Calculated properties

Ni3Ti-type Pt3Ti, (0001)-plane biaxial strain: +1%
functional: MEAM (force field)
cell volume per atom: 15.5 Å^3/atom
expt.: unstrained Pt3Ti (P-3m1): volume 14.61 Å³/atom (diffraction)

A15 IrCr3, (001)-plane biaxial strain: +3%
functional: DFT-LDA
average DOS within approximately ±0.2 eV of the Fermi level: 1.571 states/eV per atom